Calculated properties

| compound | symmetry | system | observed | theory | remark | result |
|---|---|---|---|---|---|---|
| monoclinic CsTaAs2O8 | No. 12 | - | - | TASK | - | E_onset (α = 10 μm⁻¹) 5.206 eV; reflectivity R(λ = 589 nm) 6.752 %; n(589 nm) 1.702; k (589 nm) 0.000; n(193 nm) 1.886; k (193 nm) 0.567 |
| Sc2MnCuSi4 | Amm2 | +2.4% biaxial strain in the (001) plane | - | GGA-PBEsol | - | electronic DOS in a window of about ±0.2 eV centered on the Fermi energy 0.471 states/eV per atom; strain energy per atom 15.80 meV per atom; mean in-plane stress σ_∥ (positive = tensile) 7.320 GPa |
| tetragonal Pt2Ni2GeSi | No. 99 | - | - | r²SCAN-L | - | electronic DOS in a window of about ±0.2 eV centered on the Fermi energy 0.139 states/eV per atom |
| SiS | Imma | - | - | HSE06+D3(BJ) | - | calculated E_g (direct) 0.975 eV |
| fluorite-type PtAl2 | Fm-3m | +1% uniaxial strain along [111] | unstrained PtAl2 (Fm-3m): volume = 17.20 Å³/atom (diffraction) | EAM (force field) | - | mean atomic volume 17 Å³/atom |
| tetragonal Re3FePdNi3 | No. 99 | - | - | HSE06 hybrid DFT | - | calculated band gap 0.0 eV |
| rhombohedral Sc4Ir2Mg | No. 166 | - | - | N12 | - | mean atomic volume 19 Å³/atom |
| tetragonal ZrTi2W | No. 123 | - | - | SCAN | - | mean atomic volume 18 Å³/atom |
| monoclinic Mn3AsCl2Br | No. 6 | -1% biaxial strain in the (010) plane | - | r2SCAN meta-GGA | - | calculated band gap 0.0 eV |
| cubic Rh7Ag | No. 225 | -2.4% biaxial strain in the (001) plane | - | GFN1-xTB (tight binding) | - | strain energy per atom 13.63 meV per atom; mean in-plane stress σ_∥ (positive = tensile) -6.439 GPa |
| monoclinic Ag2AlInO4 | No. 10 | - | - | optB86b-vdW | - | electron band mass 0.37 m_e |
| HfGeO4 | C2/m | - | - | r2SCAN meta-GGA | - | electron band mass 0.49 m_e |
| monoclinic Sn2PN3 | No. 4 | - | - | GGA-PBEsol | - | reflectivity R(λ = 589 nm) 38.37 %; n(589 nm) 3.440; k (589 nm) 1.617; n(193 nm) 1.970; k (193 nm) 2.074 |
| orthorhombic Lu2Ir5B4 | No. 69 | - | - | GGA-PBEsol | - | heat of formation -0.7 eV per atom |
| triclinic C10H12N4O5Se | No. 1 | - | - | rVV10 | - | heat of formation -0.4 eV per atom |
| Co5Al | P-62m | - | - | SOGGA11 | - | electronic DOS in a window of about ±0.2 eV centered on the Fermi energy 1.399 states/eV per atom; spin polarization around the Fermi energy -63.21 %; maximum site-projected spin moment 1.450 μ_B; spin-orbit-induced magnetic anisotropy energy (positive for an easy axis) -0.005 meV per atom; MAE density (easy axis if positive) -0.065 MJ/m³; m_L (most magnetic element) 0.081 μ_B |
| tetragonal MgZr4N5 | No. 87 | - | - | r²SCAN+rVV10 | - | electronic DOS in a window of about ±0.2 eV centered on the Fermi energy 0.215 states/eV per atom |
| Hf2NbGa2 | P4/mbm | - | - | HSEsol | - | mean atomic volume 18 Å³/atom |
| cubic ZrRuMnAl | No. 216 | - | - | TM | - | heat of formation -0.4 eV per atom |
| monoclinic La4CuO7 | No. 12 | -0.8% uniaxial strain along [100] | - | PBEsol+DMFT | - | largest paramagnetic-state d-shell local moment at long times 0.098 μ_B; maximum instantaneous local moment of a d shell 0.744 μ_B; quasiparticle mass renormalisation 1.411 |
| tetragonal Y3O4Br | No. 123 | - | - | DFT-LDA | - | mean atomic volume 16 Å³/atom |
| hexagonal CdMoF6 | No. 194 | - | - | PET-OMat-S (machine-learned potential) | without LO-TO splitting | highest phonon wavenumber at q = 0 (without LO–TO splitting) 629 cm-1 |
| hexagonal Ti4AlN3 | No. 194 | +2.4% biaxial strain in the (0001) plane, other dimensions held | - | GFN1-xTB (tight binding) | - | strain energy per atom 16.27 meV per atom; mean in-plane stress σ_∥ (positive = tensile) 9.879 GPa |
| monoclinic W5Mo7 | No. 10 | +1% biaxial strain in the (001) plane | - | PET-OMat-S (machine-learned potential) | - | mean atomic volume 16 Å³/atom |